Computed values

## rhombohedral Al4C3 (R-3m), +1% uniaxial strain along [0001]
PBE results
calculated band gap: 1.29 eV
measured: unstrained Al4C3 (R-3m): band gap 3.0 eV (approximate value)

## FeCo3 (Pm-3m)
optB88-vdW results
remark: doubtful
mean Fermi velocity: 3.000 10⁵ m/s

## tetragonal Na₃VO₄ (I4̄2m, no. 121), ε_biax = +2.4% in the (001) plane, all other strains zero
PBEsol results
energy relative to the unstrained cell: 4.802 meV/atom
mean in-plane stress, positive in tension: 2.290 GPa

## tetragonal WMoO₆ (P4cc, no. 103)
PBE results
energy of formation: -2.04 eV per atom

## hexagonal InB₅N₆ (P6̄m2, no. 187)
rVV10 results
density: 3.005 g/cm³
mean distance to the nearest neighbour: 1.645 Å
lattice constant a: 2.849 Å
lattice constant c: 19.89 Å
mean distance from the In site to its 3 nearest neighbours: 1.645 Å

## TiO₂-B
GFN1-xTB (tight binding) results
mean electron mass: 2.45 electron masses
measured: TiO2 (anatase, I41/amd): electron mass 1 m_e (approximate)

## hexagonal MoPBr (P6̄m2, no. 187)
PBE+D3(BJ) results
density: 6.415 g/cm³
mean distance to the nearest neighbour: 2.534 Å
lattice constant a: 3.189 Å
lattice constant c: 12.16 Å
mean distance from the Mo site to its 6 nearest neighbours: 2.534 Å

## monoclinic Sc₂In₃GaN₆ (Cm, no. 8), (001)-plane biaxial strain: -1.2%
PBEsol results
volume: 11.5 Å³ per atom

## tetragonal YSc₂AlN₄ (I4/mmm, no. 139)
PBEsol results
remark: without LO-TO splitting
top optical phonon: 539 cm⁻¹

## orthorhombic InPtZn (Imma, no. 74)
PBEsol results
energy of formation: -0.35 eV per atom

## orthorhombic Ti₃Pt₃Ge₂Si (C222₁, no. 20)
PBE results
volume: 17.6 Å³ per atom

## Ga7P6As (R3m)
PET-MAD-S 1.6 (machine-learned potential) results
volume: 20.6 Å³ per atom

## WMoSe2Te2 (P3m1), +3% biaxial strain in the (0001) plane
rev-vdW-DF2 results
mean in-plane stress, positive in tension: 4.852 GPa

## orthorhombic ScGaB₂N₄ (Amm2, no. 38)
MACE-MPA-0 (machine-learned potential) results
shear modulus (Hill average): 60.95 GPa
Young's modulus (Hill average): 167.7 GPa
Poisson's ratio (Hill average): 0.375
longitudinal speed of sound in a polycrystal: 8.348 km/s
transverse speed of sound in a polycrystal: 3.730 km/s
elastic Debye temperature: 599.8 K

## Sr4V3O10 (C2/m)
PBE+U results
energy of formation: -2.95 eV per atom

## orthorhombic Hg₄ZnS₂Se₃ (Imm2, no. 44)
PET-OMat-S+D3(BJ) (machine-learned potential) results
lowest optical phonon at the zone centre (negative if imaginary): 12.57 cm⁻¹

## tetragonal LaLuAl₂O₆ (P4/mmm, no. 123)
PBE0@PBE results
calculated smallest direct gap: 5.855 eV

## zinc-blende ZnS (F-43m)
MACE-MPA-0 (machine-learned potential) results
energy of formation: -0.82 eV per atom
measured: formation enthalpy -206 kJ/mol, or -1.068 eV/atom (zincblende, 298.15 K)

## NbMoS₃Se, two-dimensional structure, -1.5% uniaxial strain along the shortest lattice vector
PBE results
transverse strain in the plane: 0.383 %

## MgCd2HgS4 (Amm2)
PET-MAD-S 1.6 (machine-learned potential) results
energy of formation: -0.89 eV per atom

## trigonal GeSi₂ (P3̄m1, no. 164)
HSE06@PBE results
calculated band gap: 1.11 eV

## rhombohedral PdFe (R3̄m, no. 166)
EAM (force field) results
remark: not the ground state
volume: 13.4 Å³ per atom

## monoclinic NaCrO₂ (C2/m, no. 12)
AM05 results
calculated band gap: 1.35 eV

## trigonal CdZnSSe (P3m1, no. 156), (0001)-plane biaxial strain: -0.75%
PBE0 results
calculated smallest direct gap: 2.481 eV
measured: Cd0.5Zn0.5S0.5Se0.5 (wurtzite, P63mc): band gap 2.45 eV (film, 300 K, optical transmission)

## InGaTe2 (I222), +2% biaxial strain in the (010) plane
MACE-MPA-0 (machine-learned potential) results
volume: 31.9 Å³ per atom

## zinc-blende SiGe, -1% strain applied along the [111] axis
Tersoff (force field) results
lowest optical phonon at the zone centre (negative if imaginary): 448.1 cm⁻¹

## tetragonal SrMnO₃ (I4/mcm, no. 140)
PBEsol results
volume: 10.7 Å³ per atom
measured: SrMnO3 (P63/mmc): volume 11.64 Å³/atom (diffraction)

## bct C (I4/mmm, no. 139)
HSEsol results
calculated band gap: 3.38 eV
measured: C (diamond): band gap 5.5 eV (indirect, CVD diamond, EELS)

## LuNiP (F-43m)
PBE+U results
volume: 16.4 Å³ per atom

## RuCo (R-3m)
PBEsol results
remark: not the ground state
volume: 11.9 Å³ per atom

## rhombohedral ScGa₂AlO₆ (R3, no. 146), +2.4% shear, axes [112̄0] and [11̄00]
revPBE results
hole mass (harmonic mean over directions): 2.027 m_e

## tetragonal LaLuIn₂O₆ (I4̄2m, no. 121)
r2SCAN results
volume: 13.4 Å³ per atom